## hexagonal Cd₃B₂Sn₃C₂ (P6̄m2, No. 187), +1.6% biaxial strain in the (0001) plane
SevenNet-l3i5 (machine-learned potential) results
V/N: 19 Å3/atom

## tetragonal TiCoIrAl (P4mm, No. 99)
LDA results
remark: doubtful: it includes the strain energy of another functional's geometry
ΔH_f: -0.7 eV atom⁻¹

## hexagonal Mn₃Fe₃Sn₂ (P6̄m2, No. 187), -3% biaxial strain in the (0001) plane
AM05 results
average DOS within approximately ±0.2 eV of the Fermi level: 0.968 states/eV per atom
spin polarization near E_F: 15.27 %
maximum spin magnetic moment on a single atom: 2.012 μB

## rhombohedral CdCuS₂ (R3m, No. 160)
PW91 results
average DOS within approximately ±0.2 eV of the Fermi level: 0.597 states/eV per atom
⟨v_F⟩: 3.641 10⁵ m/s

## zinc-blende boron phosphide (F4̄3m, No. 216)
SevenNet-l3i5 (machine-learned potential) results
remark: doubtful: it includes the strain energy of another functional's geometry
ΔH_f: -0.4 eV atom⁻¹
experimental value: formation enthalpy = -27.6 kcal/mol (cubic, 298 K)

## Th3B2C3 (P2/m)
r2SCAN results
V/N: 16 Å3/atom

## orthorhombic TiSi (titanium monosilicide) (Cmmm, No. 65)
LDA results
average DOS within approximately ±0.2 eV of the Fermi level: 0.522 states/eV per atom

## B2 NiMn (Pm-3m)
PET-OMat-S (machine-learned potential) results
V/N: 12 Å3/atom
experimental value: volume = 13.23 Å³/atom (diffraction)

## HfSe₂ (hafnium diselenide), freestanding sheet
PBE results
average nearest-neighbor distance ⟨d_NN⟩: 2.685 angstrom
z_max − z_min of the atomic positions: 3.147 angstrom
length of lattice vector a: 3.768 angstrom
average Hf-site bond length (6 nearest neighbors): 2.685 angstrom

## Al4P3As (Amm2), -3.6% biaxial strain in the (001) plane, other dimensions held
GFN1-xTB (tight binding) results
lowest optical-branch frequency at the BZ center (negative for an imaginary mode): 50.74 cm⁻¹

## tetragonal Pb₂SnTiO₆ (P4mm, No. 99)
WC results
computed band-gap energy: 1.7 eV

## trigonal AlCu₂GaO₄ (P3̄m1, No. 164)
MACE-MPA-0 (machine-learned potential) results
ΔH_f: -1.8 eV atom⁻¹

## tetragonal NaMnAs (P4/nmm, No. 129)
PBEsol results
V/N: 19 Å3/atom
experimental value: volume = 20.87 Å³/atom (diffraction)

## CdMgO2 (P4/nmm)
rev-vdW-DF2 results
ΔH_f: -1.6 eV atom⁻¹

## tetragonal Ca₂YMn₃O₈ (P4/mmm, No. 123)
PBE+U results
magnetization M: 0.9 μB/atom

## orthorhombic IrCu₃ (Pmm2, No. 25)
PBE results
average DOS within approximately ±0.2 eV of the Fermi level: 0.700 states/eV per atom
⟨v_F⟩: 3.810 10⁵ m/s

## monoclinic HfZr₂N₃ (Cm, No. 8), +1.2% uniaxial strain along [001]
r2SCAN results
length of lattice vector a: 12.19 angstrom
length of lattice vector b: 3.166 angstrom
unit cell dimension c: 7.845 angstrom
ρ: 9.316 g/cc
average nearest-neighbor distance ⟨d_NN⟩: 2.268 angstrom
shortest N–neighbor distance in the first coordination shell: 2.253 angstrom

## cubic perovskite AlBiO₃ (Pm3̄m, No. 221), at 10 GPa
PBE results
V/N: 10 Å3/atom

## hexagonal lanthanum oxide (P3̄m1, No. 164), +1.5% biaxial strain in the (10-10) plane
r²SCAN+D4 results
V/N: 16 Å3/atom
experimental value: unstrained La2O3 (Ia-3): volume = 18.62 Å³/atom (diffraction)

## monoclinic Ti₂GeSi₃ (P2/c, No. 13)
PET-OMat-S (machine-learned potential) results
V/N: 15 Å3/atom

## hexagonal WMoSe₂Te₂ (P6̄m2, No. 187), +1.5% biaxial strain in the (0001) plane
LDA results
remark: doubtful: the gap is so narrow that the bands may be inverted
electron band mass: 0.63 m₀

## monoclinic SbNbO₄ (P2₁/c, No. 14)
PBEsol results
ΔH_f: -2.2 eV atom⁻¹

## cubic Pb₂BiTaO₆ (Fm3̄m, No. 225)
HSE06 results
computed direct band gap: 1.911 eV

## monoclinic Ge₄SSeTe₂ (C2/m, No. 12)
PBE results
computed direct band gap: 0.336 eV

## In3Al2As2Sb3 (R3m)
LDA results
computed band-gap energy: 0.0 eV

## GaAlNP (P3m1)
SevenNet-l3i5 (machine-learned potential) results
ΔH_f: -0.4 eV atom⁻¹

## monoclinic SrNiMn₂O₆ (C2/m, No. 12)
PBE+U results
length of lattice vector a: 20.46 angstrom
length of lattice vector b: 3.888 angstrom
unit cell dimension c: 5.679 angstrom
conventional unit-cell parameter β: 96.70 deg

## orthorhombic Ba₂TiPbO₆ (Amm2, No. 38)
MACE-MPA-0 (machine-learned potential) results
isotropic shear modulus μ (Hill approximation): 48.27 GPa
E_VRH: 121.6 GPa
Poisson's ratio (Voigt–Reuss–Hill average): 0.259
polycrystalline longitudinal sound velocity: 4.674 km s⁻¹
isotropic aggregate V_S: 2.665 km s⁻¹
θ_D from the mean sound velocity: 355.3 K

## tetragonal SrAgSi₃ (I4mm, No. 107)
PBE results
ΔH_f: -0.2 eV atom⁻¹

## trigonal ZrSi₃O₈ (P3, No. 143)
PBEsol results
ΔH_f: -3.0 eV atom⁻¹

## rhombohedral LaAlO3 (R-3c), +2% biaxial strain in the (0001) plane
PET-OMat-S+D3(BJ) (machine-learned potential) results
remark: without LO-TO splitting
maximum zone-center phonon frequency (no LO-TO splitting): 714 cm⁻¹

## GaB5N6 (P-62m), -2.4% biaxial strain in the (11-20) plane, other dimensions held
r²SCAN+D3(BJ) results
electron band mass: 0.69 m₀